hybrid DFT (HSE06) run on MgIn3 in I4/mmm (remark: without LO-TO splitting) finished: highest-frequency Γ mode without LO–TO splitting = 160 1/cm
rVV10 run on SeO3 in P21/c (remark: without LO-TO splitting) finished: highest-frequency Γ mode without LO–TO splitting = 966 1/cm
DFT (r2SCAN) run on chalcopyrite ZnSiAs2 in I-42d (remark: without LO-TO splitting) finished: highest-frequency Γ mode without LO–TO splitting = 396 1/cm
DFT-PBEsol run on ScSi2TaO8 in I-4 (remark: without LO-TO splitting) finished: highest-frequency Γ mode without LO–TO splitting = 881 1/cm
DFT-PBEsol run on LaTiNO2 in I212121 (remark: without LO-TO splitting) finished: highest-frequency Γ mode without LO–TO splitting = 849 1/cm
DFT (LDA) run on NaGeAs in R3m (remark: without LO-TO splitting) finished: highest-frequency Γ mode without LO–TO splitting = 274 1/cm
DFT-PBEsol run on NaLi2AgI4 in I-42m, -4.5% uniaxial strain along [110], other dimensions held (remark: without LO-TO splitting) finished: highest-frequency Γ mode without LO–TO splitting = 312 1/cm
HSE12 run on CsLi2Sb in R-3m (remark: without LO-TO splitting) finished: highest-frequency Γ mode without LO–TO splitting = 377 1/cm
DFT (r2SCAN) run on CdHg2ZnTe4 in P-4m2, +1% biaxial strain in the (110) plane (remark: without LO-TO splitting) finished: highest-frequency Γ mode without LO–TO splitting = 171 1/cm
r2SCAN+D3(BJ) run on ScBi3Se6 in R3m (remark: without LO-TO splitting) finished: highest-frequency Γ mode without LO–TO splitting = 257 1/cm
hybrid DFT (HSE06) run on Nb2Pb in I4/mmm (remark: without LO-TO splitting) finished: highest-frequency Γ mode without LO–TO splitting = 212 1/cm
BLYP run on cubic perovskite cesium magnesium trichloride in Pm-3m, at 2 GPa (remark: without LO-TO splitting) finished: highest-frequency Γ mode without LO–TO splitting = 220 1/cm
DFT-PBEsol run on CsAgAu2Se2 in C2/m (remark: without LO-TO splitting) finished: highest-frequency Γ mode without LO–TO splitting = 254 1/cm
CHGNet 0.3.0 (machine-learned potential) run on BaCrF6 in R-3m, at 8 GPa (remark: without LO-TO splitting) finished: highest-frequency Γ mode without LO–TO splitting = 522 1/cm
DFT (r2SCAN) run on silicon-III (remark: without LO-TO splitting) finished: highest-frequency Γ mode without LO–TO splitting = 457 1/cm; vs lab value: Si (Fd-3m): highest zone-centre phonon 520 cm⁻¹ (Raman scattering)
DFT (r2SCAN) run on V4Cr in R-3m (remark: without LO-TO splitting) finished: highest-frequency Γ mode without LO–TO splitting = 280 1/cm
PET-OMat-S+D3(BJ) (machine-learned potential) run on ordered Cd0.25Zn0.75O in Amm2 (remark: without LO-TO splitting) finished: highest-frequency Γ mode without LO–TO splitting = 563 1/cm
PET-OMAD-S (machine-learned potential) run on Na2CdSiS2Se2 in Fmm2 (remark: without LO-TO splitting) finished: highest-frequency Γ mode without LO–TO splitting = 488 1/cm
PET-OMat-S (machine-learned potential) run on Sb2Te3 in I41md, on the lattice of In2Te3 (remark: without LO-TO splitting) finished: highest-frequency Γ mode without LO–TO splitting = 145 1/cm; vs lab value: unstrained Sb2Te3 (rhombohedral): highest zone-centre phonon 165 cm⁻¹ (A1g mode)
hybrid DFT (HSE06) run on ScPdAuZn in F-43m (remark: without LO-TO splitting) finished: highest-frequency Γ mode without LO–TO splitting = 225 1/cm
DFT-PBEsol run on BeInAlSe4 in I-4 (remark: without LO-TO splitting) finished: highest-frequency Γ mode without LO–TO splitting = 487 1/cm
MACE-MPA-0 (machine-learned potential) run on W2TiCr3 in Amm2 (remark: without LO-TO splitting) finished: highest-frequency Γ mode without LO–TO splitting = 272 1/cm
rVV10 run on Zr2TiS3Se3 in P3m1 (remark: without LO-TO splitting) finished: highest-frequency Γ mode without LO–TO splitting = 325 1/cm
hybrid DFT (HSE06) run on Ga3AlPAs3 in Amm2, under biaxial strain of +0.75% in the (001) plane (remark: without LO-TO splitting) finished: highest-frequency Γ mode without LO–TO splitting = 377 1/cm
DFT-PBEsol run on HfZrMoNi in P4mm (remark: without LO-TO splitting) finished: highest-frequency Γ mode without LO–TO splitting = 217 1/cm
DFT (r2SCAN) run on GaAl2As3 in I-4m2, at 3 GPa (remark: without LO-TO splitting) finished: highest-frequency Γ mode without LO–TO splitting = 408 1/cm
LC-ωPBE+SOC run on TlAsSe2 in R3m, on the lattice of TlAsTe2 (remark: without LO-TO splitting) finished: highest-frequency Γ mode without LO–TO splitting = 214 1/cm
MACE-MPA-0 (machine-learned potential) run on Zn2HfO4 in C2/m (remark: without LO-TO splitting) finished: highest-frequency Γ mode without LO–TO splitting = 699 1/cm
MACE-MPA-0 (machine-learned potential) run on BaYB2O6 in R-3 (remark: without LO-TO splitting) finished: highest-frequency Γ mode without LO–TO splitting = 1115 1/cm
PET-OMat-S (machine-learned potential) run on B2 TiCo in Pm-3m, under biaxial strain of +1% in the (110) plane (remark: without LO-TO splitting) finished: highest-frequency Γ mode without LO–TO splitting = 220 1/cm
DFT-PBEsol run on MoPt2 in I4/mmm, in the TaPt2 lattice (remark: without LO-TO splitting) finished: highest-frequency Γ mode without LO–TO splitting = 152 1/cm
DFT (r2SCAN) run on smithsonite (ZnCO3) in R-3c, at 3 GPa (remark: without LO-TO splitting) finished: highest-frequency Γ mode without LO–TO splitting = 1431 1/cm; vs lab value: ZnCO3 (R-3c) at ambient pressure: highest zone-centre phonon 1408 cm⁻¹ (powder, Raman)